| Crystal | Symmetry | System | Functional | Remark | Result | experiment |
|---|---|---|---|---|---|---|
| Ru$_2$ScZr | P4/mmm, No. 123 | - | optB88-vdW | - | near-Fermi-level density of states (DOS, window half-width ≈ 0.4 eV) 0.460 states/eV per atom | - |
| B1 strontium monotelluride | - | -3% uniaxial strain parallel to [001] | PW91 | - | theoretical energy gap 1.7 eV | unstrained SrTe (Fm-3m): smallest direct gap 3.6 eV (optical spectroscopy) |
| CoRuSi$_2$Zr | I-4m2, No. 119 | - | r2SCAN | - | average volume per atom 14 Å3/atom | - |
| tetragonal zinc(II) fluoride | - | at 8 GPa | PBEsol | without LO-TO splitting | highest phonon wavenumber at q = 0 (without LO–TO splitting) 563 cm^-1 | ZnF2 (rutile, P42/mnm) at ambient pressure: highest zone-centre phonon 522 cm⁻¹ (B2g Raman) |